Simulation summary

TM predicts that ZrP (P6_3/mmc, no. 194) (on the lattice of NpP) has a density of states within about 0.2 eV of the Fermi energy of 0.555 states/eV per atom and a Fermi-surface average of vF of 4.348 10⁵ m/s. HSE predicts that Pt3SSe3Te2 (Cm, no. 8) (+2% biaxial strain in the (001) plane, other dimensions held) has a theoretical E_gap of 0.0 eV. GGA-PBEsol gives KBrI6 (R-3m, no. 166) (remark: without LO-TO splitting) a highest optical phonon frequency at Γ of 191 1/cm. SCAN+rVV10 gives UPtAs2 (P4/nmm) a density of states within about 0.2 eV of the Fermi energy of 1.814 states/eV per atom, a spin polarization near the Fermi level of 79.07 % and a largest local magnetic moment (spin contribution) of 1.600 Bohr magnetons. GGA-PBEsol predicts that UCo6Ge6 (P6/mmm, no. 191) has a cell length a of 5.024 angstrom, a lattice constant c of 7.806 angstrom, a ρ_calc of 9.997 g/cm^3, a nearest-neighbor distance averaged over all atoms of 2.444 angstrom, a distance from cobalt to the closest atom in its first coordination shell of 2.424 angstrom and a longest Co bond length in the first coordination shell of 2.619 angstrom. MACE-MPA-0 (machine-learned potential) gives MnPd5Sb (P4/mmm) an atomic volume of 17 Å^3/atom. GGA-PBEsol gives Nb4Au3 (P6/mmm) a bulk elastic modulus of 201 GPa. rev-vdW-DF2 gives HfH2Se2 (C2/m, no. 12) a bulk elastic modulus of 16 GPa. HISS gives Mn3Sn (P6_3/mmc, no. 194) a density of states within about 0.2 eV of the Fermi energy of 0.390 states/eV per atom, a spin polarization near the Fermi level of -36.87 % and a largest local magnetic moment (spin contribution) of 3.781 Bohr magnetons. Experiment gives it an ordered moment of 3 μB (for Mn, by neutron diffraction). PBE0 gives HfSiO4 (Pmmm, no. 47) a theoretical smallest valence-to-conduction band gap at the same k-point of 4.436 eV. r²SCAN predicts that Ta2Nb2Ru5Co (Cm) (Cm order with 60% unlike pairs) has an atomic volume of 15 Å^3/atom. r2SCAN+D3(BJ) predicts that C18H8N4O2 (C2/m, no. 12) has an atomic volume of 10 Å^3/atom. Experimentally, it has a volume of 10.04 Å³/atom (296 K, diffraction).